Calculated properties

[PBEsol] Al3GaN4 (P3m1, No. 156), neutral aluminum-site vacancy (site 3 of 3), 32-atom supercell (remark: doubtful: the moment doesn't fit the electron count, so bands are partly filled on this k-mesh): total spin moment ms of the cell = 1.839 μB, maximum local spin moment = 0.368 μB
[r²SCAN] Al2As2BP(11-20) surface (P3m1, No. 156), slab thickness = 5.6 Å: ionization energy = 4.9 eV
[HSE06+D3(BJ)] TiVCl6 (C2/m), Zr substituting for V, 1 in 4: computed largest gap near EF = 1.470 eV, computed highest occupied to lowest unoccupied eigenvalue gap = 1.470 eV, total spin moment ms of the cell = 1 μB, maximum local spin moment = 2.365 μB
[PBEsol+D3] Br6CaKNaSr (R3, No. 146): me* = 0.35 m0
[PBEsol] BaCu3Pt2 (P6/mmm, No. 191): bulk elastic modulus = 118 GPa
[PBEsol] At6LaLi3 (C2, No. 5), neutral lithium-site vacancy (site 1 of 3), 30-atom supercell: computed largest gap near EF = 2.616 eV, computed highest occupied to lowest unoccupied eigenvalue gap = 0.000 eV
[r²SCAN+rVV10] Ge8SSe7 (Pm, No. 6), substitutional bromine on the selenium site (site 3 of 5), 1 out of 14: substitution energy = 0.6 eV
[r²SCAN+SOC] rock-salt TiN (Fm-3m), La substituting for Ti, 1 in 27: substitution energy = 4.6 eV
[optB88-vdW] C2MoTaV(11-20) surface (R3m, No. 160), slab thickness = 7.6 Å: WF = 4.2 eV
[HSE06] P3Pd4Sr2(100) surface (I-4m2, No. 119), slab thickness = 8.4 Å: WF = 3.7 eV
[PBEsol] CeNi2P2(100) surface (I4/mmm, No. 139), slab thickness = 5.8 Å: WF = 3.8 eV
[HSE03] Ni3PtSi3Ti (Cmm2, No. 35): computed bandgap = 0.0 eV
[SevenNet-l3i5 (machine-learned potential)] Ba4In2Zn (I4/mmm, No. 139), substitutional gallium on the indium site, 1 out of 8: substitution energy = 0.3 eV
[r²SCAN] Fe2Ni7Pt2 (C2/m, No. 12): net spin moment = 1.1 μ_B/atom
[HSE06] half-Heusler GeIrTa: computed bandgap = 1.6 eV [experiment: band gap = 1.64 eV (cubic half-Heusler (LiAlSi-type), ceramic, 300 K, UV-vis diffuse reflectance)]
[HSE06] C3Ta2V2 (C2/m, No. 12) (remark: doubtful: it includes the strain energy of another functional's geometry): E_form = -0.8 eV atom⁻¹
[r²SCAN+SOC] Au2BiSn(100) surface (Pmmn, No. 59), slab thickness = 8.8 Å: γ_surf = 0.6 J m⁻²
[EV93] CuORb (I4/mmm, No. 139), substitutional radium on the rubidium site, 1 out of 12 (remark: doubtful: the moment doesn't fit the electron count, so bands are partly filled on this k-mesh): total spin moment ms of the cell = 0.775 μB, maximum local spin moment = 0.031 μB
[r²SCAN] LiSr2AgO4 (P4/mmm), neutral Sr vacancy, 32-atom cell: total spin moment ms of the cell = 2 μB, maximum local spin moment = 0.147 μB
[r²SCAN+D3(BJ)-ATM] SSe2Te2Zn5 (I-4m2, No. 119), substitutional antimony on the zinc site (next to 4 Te), 1 out of 15: substitution energy = 3.4 eV
[r²SCAN] Al2MgSe4 (I-42m, No. 121), substitutional antimony on the selenium site, 1 out of 20: total spin moment ms of the cell = 1 μB, maximum local spin moment = 0.348 μB
[HSE06] Cu5Mg, thin film exposing the (110) face, t_film ≈ 10 Å, surface ∥ parent {311}_cubic, outermost Cu → Pd: computed bandgap = 0.0 eV
[r²SCAN] MoN3Y(010) surface (P21/m, No. 11), slab thickness = 7.3 Å: ionization energy = 4.4 eV
[PBEsol] Cd4HgS4Se (Cm, No. 8): cell volume per atom = 25 Å³ per atom